DFT results

compound	space group	case	functional	remark	result	measured
CuBiTe	C2/c	-	r2SCAN meta-GGA	-	atomic volume 26.6 A^3/atom	-
Zn2Sb2O7	C2/m	+1.2% [001] uniaxial strain	PET-OMat-S (machine-learned potential)	-	atomic volume 15.1 A^3/atom	-
BaMoAsO6	P-31m	-	OFR2	doubtful: it includes the strain energy of another functional's geometry	relative energy E_rel (reference: P312 ordering) 36.04 meV atom⁻¹	-
BiNS2Cl6	Immm	-	HSE06+D3	-	atomic volume 28.1 A^3/atom	-
strontium manganese trioxide (SrMnO3)	R-3c	-	DFT (PBEsol)	not the ground state	total magnetic moment per atom 0.60 μB/atom	-
LuBiO2	R-3m	-	rMS-RPBEl	-	DOS within ~0.2 eV of EF 0.124 states/eV per atom	-
VSSe	P6_3mc	-	r2SCAN+rVV10	not the ground state; doubtful	mass per unit volume 4.814 g/cm³; average nearest-neighbour interatomic distance 2.384 Å; a-axis length 3.258 Å; c lattice constant 12.16 Å; ⟨dNN⟩ (V site, 6-fold coordination) 2.407 Å	-
La4MnPdN4	Cmmm	-	r2SCAN-L	-	total magnetic moment per atom 0.35 μB/atom	-
In4Sb3PS4	Cm	same cell size and shape as In4As3PS4	r2SCAN meta-GGA	-	DOS within ~0.4 eV of EF 0.215 states/eV per atom	-
NbCr6Mo	P4/mmm	+3.38% shear strain between [100] and [001]	AM05	-	DOS within ~0.2 eV of EF 0.544 states/eV per atom	-
Cr3Co13	Amm2	-	PET-OMat-S (machine-learned potential)	-	formation enthalpy 0.08 eV atom⁻¹	-
Cu2SO3	P2_1/c	+1.6% (010) biaxial strain	DFT (PBEsol)	-	50th-percentile optical transition energy 5.460 eV; strain energy per atom 1.718 meV atom⁻¹; half-trace of the in-plane stress tensor (compression negative) 1.684 GPa	-
C6H4INO	P2_1	-	r2SCAN+D3(BJ)	-	formation enthalpy 0.05 eV atom⁻¹	-
MnGe	Pm-3m	-	DFT (PBEsol)	-	atomic volume 12.1 A^3/atom	-
AlGaSnBi2	P4/nmm	-	r2SCAN meta-GGA	-	DOS within ~0.4 eV of EF 0.498 states/eV per atom	-
elemental selenium (Se)	R-3m	at 8 GPa	HSE06+D3(BJ)	-	atomic volume 19.7 A^3/atom	Se (P21/c) at ambient pressure: volume 28.47 Å³/atom (173 K, diffraction)
Ca2Zn4AlSi3	C222	-	PET-OMat-S (machine-learned potential)	-	formation enthalpy -0.22 eV atom⁻¹	-
Mo4NbN4	I4/m	-	MACE-MPA-0 (machine-learned potential)	without LO-TO splitting	top zone-centre optical mode 483 cm⁻¹	-
Ga6NP5	P3m1	+0.5% (0001) biaxial strain	HSE06 hybrid DFT	-	calculated bandgap energy 0.45 eV	-
CaAgZnSi2	I-4m2	-	mBEEF	-	atomic volume 18.4 A^3/atom	-
ordered Ge0.875Si0.125C	R3m	at 1 GPa	r2SCAN+rVV10	-	DOS within ~0.4 eV of EF 0.142 states/eV per atom	-
BaAl2Sn2O8	P-3	-	r2SCAN meta-GGA	-	formation enthalpy -2.53 eV atom⁻¹	-
Ba2AlO3Br	P4/nmm	-	MACE-MPA-0 (machine-learned potential)	-	second-order elastic constant C44 6.05 GPa; Hill-averaged Poisson ratio 0.220; polycrystalline P-wave velocity 3.185 km/s; transverse sound velocity vt of the polycrystalline aggregate 1.910 km/s; Debye temperature from elastic constants 231.5 K	-
SrSnS2	Amm2	-	DFT (PBEsol)	-	atomic volume 24.0 A^3/atom	-
ZrRuCoGe	F-43m	-	SCAN	-	calculated bandgap energy 0.00 eV	-
Mo2RhPt	Cmmm	-	DFT (PBEsol)	-	DOS within ~0.2 eV of EF 0.754 states/eV per atom; Fermi-surface average of vF 4.526 10⁵ m/s	-
FeCoAl	I4mm	-	r2SCAN meta-GGA	doubtful	VRH shear modulus G 90.24 GPa; Hill-averaged Young's modulus 225.4 GPa; second-order elastic constant C11 224.4 GPa; second-order elastic constant C12 102.5 GPa; second-order elastic constant C13 119.8 GPa; second-order elastic constant C33 215.1 GPa	-
KNdO2	R-3m	+1% biaxial strain in the (10-10) plane	DFT (PBEsol)	-	total magnetic moment per atom 0.75 μB/atom	-
CaAl2P2	P6_3/mmc	-	HSE06 hybrid DFT	-	atomic volume 21.3 A^3/atom	-
Sn5S2SeTe2	I4mm	-	LAK	doubtful	strong optical absorption onset E_onset at 10 μm⁻¹ 0.844 eV	-
Sc3TeS2	P-3m1	-	r2SCAN+D3(BJ)	-	atomic volume 22.3 A^3/atom	-
bcc elemental chromium	-	-	BLYP	-	atomic volume 11.9 A^3/atom	volume 11.99 Å³/atom (diffraction)